First-principles data

Crystal  Space group  Theory  Result  expt.
phosphorus pentasulfide (P4S10)  P-1, No. 2  r2SCAN+rVV10 shifted to the HSE06 gap  long-wavelength index of refraction 2.32; optical permittivity ε_opt 5.36; n at 589 nm 2.44; birefringence Δn at long wavelengths 0.018; 589 nm birefringence 0.025; Abbe value 13  -
intermetallic Hf2Pd4Au3  C2/m, No. 12  r2SCAN  CIELAB lightness L* 76; a* 0.00; yellowness (b*) -2; CIELAB chroma C* 2  -
intermetallic Sr3Mg2Zn4  C2/m, No. 12  r2SCAN  g(EF) 0.66 per eV per atom  -
Rb3Np2O5F2  I4/mmm, No. 139  r2SCAN  total magnetic moment per atom 0.42 Bohr magnetons per atom  -
Ag5InF8 (silver indium fluoride)  I-4, No. 82  r2SCAN  number of 2p electrons per fluorine atom in filled states 5.6; occupied F 2p band centre relative to the VBM -3.92 eV  -
Mo4FeB3 (molybdenum iron boride)  I4/mcm, No. 140  r2SCAN  minimum B–B interatomic distance 1.89 Å; nearest-neighbour Fe–B distance 2.28 Å; nearest-neighbour Mo–B distance 2.31 Å  -
Na5CrBr8 (sodium chromium bromide)  Cmmm, No. 65  r2SCAN+U+rVV10  E_f -1.55 eV per atom  -
Sr3ZnIrO6 (strontium zinc iridium oxide)  C2/c, No. 15  HSE06  size of the largest magnetic moment inside any iridium atomic sphere 0.50 μ_B  Sr3ZnIrO6 (rhombohedral A3BB'O6 chain structure, R-3c): ordered moment = 0.87 μB (for Ir, 1.5 K, neutron powder diffraction refinement)
nickel metaborate (NiB2O4)  I-42d, No. 122  r2SCAN+U  magnetization 0.25 T  -
Pu2ClF6  Immm, No. 71  r2SCAN  volume 15.3 Å^3/atom  -
GaPSe4  P222, No. 16  r2SCAN+rVV10  nearest-neighbour P–Se distance 2.23 Å; nearest-neighbour Ga–Se distance 2.40 Å  -
ordered Rb0.5K1.5ZnSn  Pm, No. 6  r2SCAN  energy spacing of the two uppermost valence bands 0.58 eV  -
BaZr2O5  C2/m  r2SCAN  number of 5p electrons per barium atom in filled states 5.9; occupied Ba 5p band centre relative to the VBM -10.63 eV; number of 4d electrons per zirconium atom in filled states 1.8; occupied Zr 4d band centre relative to the VBM -3.09 eV; number of 2p electrons per oxygen atom in filled states 5.0; occupied O 2p band centre relative to the VBM -2.11 eV  -
CsPmMo2O8  P-3m1  r2SCAN  volume 22.2 Å^3/atom  -
Co2FeRhSe6  R3  r2SCAN  iron electric field gradient (Vzz) 9.00 ×10²¹ V/m²; Fe-site field-gradient asymmetry parameter 0.00; rhodium electric field gradient (Vzz) 0.55 ×10²¹ V/m²; Rh-site field-gradient asymmetry parameter 0.00  -
Cs2Ta3Cl9  C2/m  r2SCAN+rVV10  number of 5p electrons per cesium atom in filled states 6.0; occupied Cs 5p band centre relative to the VBM -8.54 eV; number of 5d electrons per tantalum atom in filled states 3.5; occupied Ta 5d band centre relative to the VBM -3.13 eV; number of 3p electrons per chlorine atom in filled states 5.4; occupied Cl 3p band centre relative to the VBM -4.44 eV  -
Hf4InAlN2  P-6m2  r2SCAN  unscreened intraband plasma energy 3.94 eV; lowest unscreened intraband plasma energy over electric-field directions 2.77 eV; lowest volume plasmon energy Ep 14.75 eV; percentage of solar radiation absorbed by an opaque slab 46 %; T_lum (film thickness 10 nm) 23 %; width of the hyperbolic region 0.00 eV  -
Cs3H2I3  P-1  r2SCAN+rVV10  electron effective mass 0.47 m₀  -
K2Co(H2P2O7)2·2H2O  P-1  r2SCAN+U shifted to the HSE06 gap  long-wavelength index of refraction 1.53; optical permittivity ε_opt 2.33; n at 589 nm 1.54; birefringence Δn at long wavelengths 0.048; 589 nm birefringence 0.049; Abbe value 81  -
CaWN3 (calcium tungsten nitride)  C2/m, No. 12  r2SCAN shifted to the HSE06 gap  calculated onset–gap separation (E_onset − E_gap) 0.10 eV; direct absorption onset at α = 10 μm⁻¹ 2.58 eV; α_direct at λ = 589 nm 0.00 per μm; ideal PCE at 0.5 μm absorber thickness (direct transitions only) 12.8 %  -
BiAlSe2  R-3m  r2SCAN+rVV10  shear modulus 22.4 GPa; Young modulus 60.5 GPa; transverse contraction ratio 0.35; D_calc 6.59 g/cm³; bulk modulus of elasticity 64.7 GPa; universal anisotropic index 11  -
intermetallic Mg3ZnGa3  C2/m, No. 12  r2SCAN  unscreened intraband plasma energy 5.36 eV; lowest unscreened intraband plasma energy over electric-field directions 4.28 eV; lowest volume plasmon energy Ep 13.07 eV; percentage of solar radiation absorbed by an opaque slab 31 %; T_lum (film thickness 10 nm) 11 %; width of the hyperbolic region 0.00 eV  -
Cs2Cu3PdF12 (cesium copper palladium fluoride)  R-3m, No. 166  r2SCAN shifted to the HSE06 gap  index of refraction at 589 nm for light polarized perpendicular to the c-axis 1.81; real part of the refractive index for E ∥ c at 589 nm 2.07  -
ordered CaAu2In0.5Ga1.5  P-4m2, No. 115  r2SCAN  nearest-neighbour Au–Ga distance 2.49 Å; nearest-neighbour Au–In distance 2.73 Å; nearest-neighbour Ca–Au distance 3.33 Å  -